Calculated properties

* GaIn4As3N8 in P3m1, No. 156: DFT-PBEsol average volume per atom 14.5 Å³/atom
* ordered In0.5Ga0.5N in P3m1, No. 156: PBE+D3(BJ) average volume per atom 13.8 Å³/atom
* B2 HfCo in Pm-3m, No. 221: DFT-PBE (remark: not the ground state) average volume per atom 15.9 Å³/atom [measured: volume 15.84 Å³/atom (diffraction)]
* Ta3NbTi2C6 in C2, at 20 GPa: DFT-PBE average volume per atom 10.3 Å³/atom